First-principles data

When Co₆MgSi₆ in P6/mmm, #191 is calculated with PET-OMat-S (machine-learned potential), the GH is 105.4 GPa, the Young's modulus (Voigt–Reuss–Hill average) is 265.5 GPa, the elastic stiffness constant C11 is 305.2 GPa, the elastic stiffness constant C12 is 104.7 GPa, the elastic stiffness constant C13 is 97.86 GPa and the elastic stiffness constant C33 is 467.6 GPa.
We ran Stillinger-Weber (force field) on CdZn7S6Te2 in P3m1 and found that its GH is 37.25 GPa, its Young's modulus (Voigt–Reuss–Hill average) is 99.42 GPa, its elastic stiffness constant C11 is 177.3 GPa, its elastic stiffness constant C12 is 86.52 GPa, its elastic stiffness constant C13 is 64.50 GPa and its elastic stiffness constant C33 is 131.8 GPa.
We ran GGA-PBEsol on fcc Cu (remark: doubtful) and found that its GH is 61.58 GPa, its Young's modulus (Voigt–Reuss–Hill average) is 165.3 GPa, its elastic stiffness constant C11 is 216.8 GPa, its elastic stiffness constant C12 is 153.9 GPa, its elastic stiffness constant C44 is 96.33 GPa and its Poisson's ratio (Hill) is 0.342. Measurements on it find a shear modulus of 45.5 GPa (polycrystal, 293 K), a Young's modulus of 120 GPa (293 K, soft), a C11 of 168.4 GPa (fcc), a C12 of 121.4 GPa (single crystal, 300 K), a C44 of 75 GPa (cubic, single crystal, 298 K) and a Poisson's ratio of 0.34 (polycrystal, 295 K).
When monoclinic ZrO2 in P21/c is calculated with GGA-PBEsol, the GH is 90.98 GPa, the Young's modulus (Voigt–Reuss–Hill average) is 234.0 GPa, the Poisson's ratio (Hill) is 0.286, the longitudinal wave velocity of the polycrystalline aggregate is 7.191 km/s and the polycrystalline transverse sound velocity is 3.938 km/s. In experiments on ZrO2 (P21/c), the shear modulus is 97 GPa (baddeleyite), the Young's modulus is 241 GPa (monoclinic) and the Poisson's ratio is 0.3 (monoclinic, ceramic). In experiments on ZrO2 (phase not stated), the longitudinal speed of sound is 7020 m/s (ceramic, sample density 5.70 g/cm3) and the transverse speed of sound is 3660 m/s (ceramic, sample density 5.70 g/cm3).
When Li₂O₂Pb in C2/c, #15 is calculated with SevenNet-l3i5 (machine-learned potential) (remark: doubtful: it relaxed to a cell whose proportions differ from the given one's by over 8%), the GH is 10.56 GPa, the Young's modulus (Voigt–Reuss–Hill average) is 28.77 GPa, the Poisson's ratio (Hill) is 0.362, the longitudinal wave velocity of the polycrystalline aggregate is 2.944 km/s, the polycrystalline transverse sound velocity is 1.370 km/s and the θD from the mean sound velocity is 186.5 K.
When CoRh in P6̄m2, #187 is calculated with SevenNet-l3i5 (machine-learned potential), the GH is 73.89 GPa, the Young's modulus (Voigt–Reuss–Hill average) is 195.6 GPa, the elastic stiffness constant C11 is 269.3 GPa, the elastic stiffness constant C12 is 136.2 GPa, the elastic stiffness constant C13 is 123.4 GPa and the elastic stiffness constant C33 is 366.8 GPa.
When wurtzite Si₀.₅Ge₀.₅ in P6₃mc, #186 is calculated with GFN1-xTB (tight binding), the GH is 38.04 GPa, the Young's modulus (Voigt–Reuss–Hill average) is 97.73 GPa, the energy relative to the Pm phase is 12.89 meV/atom, the Poisson's ratio (Hill) is 0.285 and the Vickers hardness (empirical model) is 5.744 GPa.
When CGe₇Pb₂Si₆ in P3m1, #156 is calculated with PET-OMat-S (machine-learned potential), the GH is 22.40 GPa, the Young's modulus (Voigt–Reuss–Hill average) is 59.90 GPa, the elastic stiffness constant C11 is 92.42 GPa, the elastic stiffness constant C12 is 45.29 GPa, the elastic stiffness constant C13 is 46.36 GPa and the elastic stiffness constant C33 is 90.64 GPa.
When Tl2LiFeF6 in P-3m1 is calculated with SevenNet-0 (machine-learned potential), the GH is 5.25 GPa, the Young's modulus (Voigt–Reuss–Hill average) is 14.78 GPa, the elastic stiffness constant C11 is 39.26 GPa, the elastic stiffness constant C12 is 23.85 GPa, the elastic stiffness constant C13 is 11.08 GPa and the elastic stiffness constant C33 is 70.83 GPa.
We ran PBE+D4 on IK in P6₃/mmc, #194 (at 1 GPa) and found that its GH is 6.28 GPa, its Young's modulus (Voigt–Reuss–Hill average) is 16.78 GPa, its elastic stiffness constant C11 is 20.83 GPa, its elastic stiffness constant C12 is 14.86 GPa and its elastic stiffness constant C13 is 13.48 GPa. Measurements on IK (Fm-3m) at ambient pressure find a shear modulus of 6.21 GPa and a Young's modulus of 14 GPa.
When cubic O₃SnSr in Pm3̄m, #221 is calculated with r2SCAN meta-GGA, the GH is 102.3 GPa, the Young's modulus (Voigt–Reuss–Hill average) is 254.8 GPa, the elastic stiffness constant C11 is 324.9 GPa, the elastic stiffness constant C12 is 88.12 GPa and the elastic stiffness constant C44 is 92.74 GPa.
We ran MACE-MPA-0 (machine-learned potential) on Co₇Ge₆V₄ in Im3̄m, #229 and found that its GH is 81.58 GPa, its Young's modulus (Voigt–Reuss–Hill average) is 211.0 GPa, its elastic stiffness constant C11 is 274.7 GPa, its elastic stiffness constant C12 is 117.6 GPa, its elastic stiffness constant C44 is 83.66 GPa and its Poisson's ratio (Hill) is 0.293.
We ran PET-OMAD-S (machine-learned potential) on ordered Sc₀.₈Ga₀.₂N in I4/mmm, #139 and found that its GH is 153.9 GPa, its Young's modulus (Voigt–Reuss–Hill average) is 365.2 GPa, its elastic stiffness constant C11 is 402.4 GPa, its elastic stiffness constant C12 is 60.44 GPa, its elastic stiffness constant C13 is 111.5 GPa and its elastic stiffness constant C33 is 377.7 GPa.
When Co₇Rh in C2/m, #12 is calculated with PET-OMat-S (machine-learned potential), the GH is 88.09 GPa, the Young's modulus (Voigt–Reuss–Hill average) is 224.3 GPa, the Poisson's ratio (Hill) is 0.273, the longitudinal wave velocity of the polycrystalline aggregate is 5.482 km/s, the polycrystalline transverse sound velocity is 3.063 km/s and the θD from the mean sound velocity is 451.2 K.
When ordered Li₀.₅Na₀.₅InSe₂ in I4̄, #82 is calculated with MACE-MPA-0+D3(BJ) (machine-learned potential), the GH is 10.04 GPa, the Young's modulus (Voigt–Reuss–Hill average) is 27.47 GPa, the elastic stiffness constant C11 is 43.67 GPa, the elastic stiffness constant C12 is 26.66 GPa, the elastic stiffness constant C13 is 32.45 GPa and the elastic stiffness constant C33 is 41.71 GPa.
We ran GGA-PBE on ordered Sn₀.₅Ge₀.₅Te in P4/mmm, #123 (remark: doubtful) and found that its GH is 32.50 GPa, its Young's modulus (Voigt–Reuss–Hill average) is 77.96 GPa, its elastic stiffness constant C11 is 84.33 GPa, its elastic stiffness constant C12 is 45.06 GPa, its elastic stiffness constant C13 is 1.42 GPa and its elastic stiffness constant C33 is 124.5 GPa.